First-principles data

With PBE, we obtain for Li2I3 (R-3c) (at 8 GPa) a mean atomic volume of 23.7 Å³ per atom. Calculations on Ti₂CoCu (P4/mmm) with EAM (force field) yield a mean atomic volume of 14.4 Å³ per atom. Calculations on InBAsSb (R3m) (at 1 GPa) with PET-OMat-S (machine-learned potential) yield a mean atomic volume of 21.5 Å³ per atom. With PBEsol, we obtain for otavite (CdCO3) (R-3c) (+4.5% biaxial strain in the (0001) plane) a mean atomic volume of 11.7 Å³ per atom. Measurements on unstrained CdCO3 (R-3c) find a volume of 11.39 Å³/atom (diffraction). With SevenNet-0 (machine-learned potential), we obtain for MnPO4 (Cmcm) a mean atomic volume of 11.3 Å³ per atom. With r2SCAN, we obtain for L12 ScGa₃ (Pm3̄m) a mean atomic volume of 17.0 Å³ per atom. Experiment gives it a volume of 17.17 Å³/atom (diffraction). With PBE, we obtain for K₃Cl₂Br (P3m1) a mean atomic volume of 33.8 Å³ per atom. With PBEsol, we obtain for Mg₃Zn₄O₇ (Cm) (Cm configuration, 48% heteroatomic pairs) a mean atomic volume of 11.9 Å³ per atom. With PBE, we obtain for WMo (Cmmm) (biaxially strained by +2% in the (100) plane) a mean atomic volume of 16.5 Å³ per atom. With PET-OMAD-S+D3(BJ) (machine-learned potential), we obtain for Hf₂SnPtS₈ (P2/m) ([100] axis strained uniaxially by -1.6%) a mean atomic volume of 19.5 Å³ per atom. Calculations on V₂CO (R3̄m) (biaxially strained by -3% in the (0001) plane) with SevenNet-l3i5 (machine-learned potential) yield a mean atomic volume of 9.6 Å³ per atom. With PET-OMat-S (machine-learned potential), we obtain for YGaN₂ (R3̄m) a mean atomic volume of 12.2 Å³ per atom. Calculations on Sn₂GeSi (P4̄m2) ([110] axis strained uniaxially by +1%) with PBEsol yield a mean atomic volume of 27.8 Å³ per atom. With PET-OMat-S+D3(BJ) (machine-learned potential), we obtain for tetragonal BiOI (P4/nmm) a mean atomic volume of 24.1 Å³ per atom. Experimentally, BiOI (P4/nmm) has a volume of 24.34 Å³/atom (295 K, diffraction). Calculations on orthorhombic tridymite (SiO2) (C2221) (+1.5% uniaxial strain along [010]) with PBEsol yield a mean atomic volume of 15.5 Å³ per atom. As measured, unstrained SiO2 (C2221) has a volume of 15.08 Å³/atom (diffraction). Calculations on W₃ZrS₄Se₄ (P3m1) with GFN1-xTB (tight binding) yield a mean atomic volume of 18.9 Å³ per atom. Calculations on Ta₂SiGe₃ (Amm2) with RPBE yield a mean atomic volume of 16.5 Å³ per atom. Calculations on ilmenite-type LiAsO₃ (biaxially strained by -1.6% in the (0001) plane) with PET-OMAD-S (machine-learned potential) yield a mean atomic volume of 9.5 Å³ per atom. Experiment gives unstrained LiAsO3 (R-3) a volume of 9.48 Å³/atom (diffraction). With PBE+D3(BJ), we obtain for WTiSSe₃ (P3m1) a mean atomic volume of 19.7 Å³ per atom. Calculations on Ta₃NbAs₃P (C2) (biaxially strained by +0.8% in the (001) plane) with PET-MAD-S 1.6+D3(BJ) (machine-learned potential) yield a mean atomic volume of 16.9 Å³ per atom. With rev-vdW-DF2, we obtain for MoVSn₂Se₈ (Pm) a mean atomic volume of 23.3 Å³ per atom. Calculations on EuIn2Si2 (P4mm) (-1.2% uniaxial strain along [001]) with PBEsol yield a mean atomic volume of 27.1 Å³ per atom. With AM05, we obtain for Ag₉InAuBi (P3m1) a mean atomic volume of 18.3 Å³ per atom. With PBEsol, we obtain for cubic BaZrO₃ ([001] axis strained uniaxially by +2.4%) a mean atomic volume of 14.9 Å³ per atom. Measurements on unstrained BaZrO3 (Pm-3m) find a volume of 14.73 Å³/atom (diffraction). Calculations on LaTeF (P4/nmm) with PBEsol yield a mean atomic volume of 22.7 Å³ per atom. With PBE, we obtain for La₂YAl₃O₉ (P3̄m1) ([112̄0] axis strained uniaxially by -0.8%) a mean atomic volume of 10.8 Å³ per atom. With PBEsol, we obtain for RuCoNi₂Si₈ (Cm) ([100] axis strained uniaxially by +1%) a mean atomic volume of 13.3 Å³ per atom. Calculations on GaAlAs₂ (P3̄m1) with PBEsol yield a mean atomic volume of 18.6 Å³ per atom. Calculations on TaNbCN (P3m1) with PBE yield a mean atomic volume of 13.6 Å³ per atom. Calculations on Hf₃Co₂Si₃ (Cmcm) (biaxially strained by +2% in the (001) plane) with PBE yield a mean atomic volume of 15.7 Å³ per atom. With r2SCAN, we obtain for GaSb (I-4m2) a mean atomic volume of 23.4 Å³ per atom. Calculations on In₂GaAlO₆ (R3) with PBEsol yield a mean atomic volume of 10.9 Å³ per atom.